Relaxed structures from a DFT study of Ru on Pb's site in PbTiO3 (P4mm)

They can include metastable forms and reference structures, such as a clean host or a free molecule. Learned potentials proposed many of the starting structures, and made any amorphous part.

A periodic cell (O36Pb11RuTi12, net moment 2 μB), relaxed in DD-RSH-CAM:
60
Lattice="7.6846 -3.8423 4.4826 3.8423 7.6846 -4.4826 -3.8423 7.6846 4.4826" pbc="T T T"
Ru 3.841 7.687 -3.171
O 3.844 5.71 -2.815
Ti 5.822 5.713 -2.414
O 1.887 5.743 -0.711
O 5.811 5.754 -0.71
O 1.894 9.636 -0.705
O 1.992 1.984 -0.602
Pb -0.03 3.878 0.072
Pb 3.849 3.864 0.068
Pb 7.682 3.861 0.074
Pb -0.025 7.685 0.141
Pb 7.666 7.723 0.113
Pb -0.007 11.496 0.095
Pb 3.881 11.507 0.116
Pb 3.861 7.71 0.168
O 1.978 -0.001 1.648
O 3.861 1.947 1.614
O 7.667 1.893 1.631
O -0.007 1.984 1.65
O 1.939 3.871 1.608
O 5.783 3.856 1.631
O -0.004 5.753 1.65
O 3.848 5.772 1.649
O 7.666 5.786 1.634
O 5.742 -0.012 1.656
O 9.546 3.85 1.659
O 1.914 7.685 1.66
O 5.764 7.699 1.675
O 0.001 9.61 1.665
O 3.848 9.597 1.685
O 1.935 11.502 1.657
Ti 1.971 1.977 2.041
Ti 5.76 1.929 2.084
Ti 9.553 1.871 2.068
Ti 1.918 5.763 2.103
Ti 5.757 5.762 2.115
Ti 9.554 5.82 2.074
Ti 1.923 9.596 2.131
Ti 5.774 9.61 2.214
O 1.953 1.957 3.743
O 5.764 1.933 3.793
O 1.913 5.742 3.809
O 5.778 5.752 3.821
O 1.919 9.601 3.839
O 5.692 -1.852 3.879
O -1.843 5.695 3.883
O 5.716 9.542 3.909
Pb 3.833 7.645 4.606
Pb 0.028 7.659 4.559
Pb 3.836 3.831 4.692
O 5.741 0.031 6.129
O 0.021 5.738 6.126
O 5.746 7.657 6.138
O 3.839 1.926 6.203
O 1.911 3.833 6.2
O 5.778 3.84 6.192
O 3.839 5.76 6.199
Ti 5.759 1.929 6.672
Ti 5.761 5.748 6.67
Ti 1.934 5.758 6.666

A periodic cell (O36Pb11RuTi12, charge -1, net moment 1 μB), relaxed in DD-RSH-CAM with forces of up to 0.11 eV/Å left:
60
Lattice="7.6846 -3.8423 4.4826 3.8423 7.6846 -4.4826 -3.8423 7.6846 4.4826" pbc="T T T"
O 3.837 5.622 -2.726
Ru 3.841 7.681 -2.703
Ti 5.78 5.754 -2.37
O 1.843 5.703 -0.654
O 5.853 5.719 -0.663
O 1.967 1.975 -0.634
O 1.859 9.667 -0.646
Pb -0.02 3.825 0.092
Pb 3.846 3.831 0.075
Pb 7.727 3.856 0.078
Pb -0.032 7.688 0.119
Pb 7.701 7.696 0.104
Pb -0.018 11.547 0.098
Pb 3.847 11.539 0.106
Pb 3.86 7.707 0.18
O 5.738 -0.012 1.645
O 7.665 1.879 1.62
O 3.868 1.956 1.598
O 5.79 3.849 1.624
O 1.954 3.862 1.605
O -0.007 5.756 1.642
O 3.854 5.782 1.592
O 7.678 5.798 1.628
O 1.918 7.686 1.593
O 5.763 7.697 1.61
O -0.009 9.614 1.65
O 3.85 9.588 1.616
O 1.952 11.51 1.637
O 2.06 0 1.731
O -0.001 2.056 1.742
O 9.466 3.843 1.751
Ti 1.944 1.939 2.092
Ti 5.766 1.923 2.079
Ti 9.582 1.904 2.123
Ti 1.915 5.752 2.058
Ti 5.779 5.756 2.067
Ti 9.593 5.782 2.128
Ti 1.912 9.617 2.075
Ti 5.781 9.619 2.137
O 5.705 -1.876 3.847
O 5.764 1.933 3.787
O 2.004 1.995 3.795
O 1.929 5.752 3.763
O 5.768 5.768 3.774
O 5.717 9.546 3.832
O 1.93 9.595 3.781
O -1.87 5.72 3.852
Pb 3.831 3.839 4.632
Pb -0.01 7.662 4.579
Pb 3.844 7.673 4.59
O 5.731 0.027 6.134
O 0.021 5.729 6.107
O 5.723 7.659 6.123
O 3.841 1.932 6.165
O 1.914 3.837 6.158
O 5.774 3.845 6.155
O 3.831 5.756 6.166
Ti 5.755 1.926 6.637
Ti 1.924 5.758 6.631
Ti 5.748 5.759 6.636
